Mo2S3Se (P-6m2) by r²SCAN+rVV10 (remark: doubtful: it includes the strain energy of another functional's geometry) → formation energy from the elements -0.96 eV per atom
AgZn2InS4 (I-42m) by DFT-PBE (remark: doubtful: it includes the strain energy of another functional's geometry) → formation energy from the elements -0.59 eV per atom
Ge7Si5 (Cm) by AM05 → formation energy from the elements 0.02 eV per atom
Sr2ZrTiO6 (I4/m) by DFT-PBE → formation energy from the elements -3.20 eV per atom
Ge3SSeTe (Cm) by PET-OMAD-S (machine-learned potential) → formation energy from the elements -0.18 eV per atom
K4ZnSbAs (R3m) by DFT-PBE → formation energy from the elements -0.45 eV per atom
TiZrO4 (R-3m) by DFT (r2SCAN) (remark: doubtful: it includes the strain energy of another functional's geometry) → formation energy from the elements -3.38 eV per atom; vs lab value: TiZrO4 (alloy, Pbcn): formation enthalpy = -3.497 eV/atom (298 K, oxide-melt solution calorimetry)
Mn2AsCl (P-6m2) by MACE-MPA-0 (machine-learned potential) → formation energy from the elements -0.28 eV per atom
LiMgAlF6 (P-31c) by DFT (LDA) (remark: doubtful: it includes the strain energy of another functional's geometry) → formation energy from the elements -3.64 eV per atom
Ag2GaAlS4 (Aem2) by DFT-PBE → formation energy from the elements -0.58 eV per atom
Pt6ZnAl (P4/mmm) by DFT-PBE → formation energy from the elements -0.50 eV per atom
HfZr3C4 (Pm-3m) by PET-OMat-S (machine-learned potential) → formation energy from the elements -0.94 eV per atom
CGeSi10 (Cm) by DFT (LDA) (remark: doubtful: it includes the strain energy of another functional's geometry) → formation energy from the elements 0.17 eV per atom
GaYN2 (P3m1) by DFT-PBE → formation energy from the elements -0.87 eV per atom
CaPbTi2O6 (P4/mmm) by DFT-PBE → formation energy from the elements -2.68 eV per atom
Ba3CrTaO7 (I4mm) by PBE+U → formation energy from the elements -3.14 eV per atom
Ti2Nb3ZrN6 (P3m1) by DFT-PBEsol → formation energy from the elements -1.56 eV per atom
Ga4SeS3 (P-3m1), P-3m1 order with 17% unlike pairs by PBE+D3(BJ) → formation energy from the elements -0.68 eV per atom
KRbCu2O3 (R-3m) by DFT-PBE → formation energy from the elements -0.78 eV per atom
Sr5V3Fe2O15 (P-3m1) by PBE+U → formation energy from the elements -2.67 eV per atom
La3TiO6 (P-62m) by WC → formation energy from the elements -3.17 eV per atom
MgZn5O6 (R3) by PBE+D3(BJ) (remark: doubtful: it includes the strain energy of another functional's geometry) → formation energy from the elements -1.64 eV per atom
LiSbOSe (R3m) by SevenNet-0 (machine-learned potential) → formation energy from the elements -0.84 eV per atom
monoclinic Cr3Se4 by DFT-PBE → formation energy from the elements -0.49 eV per atom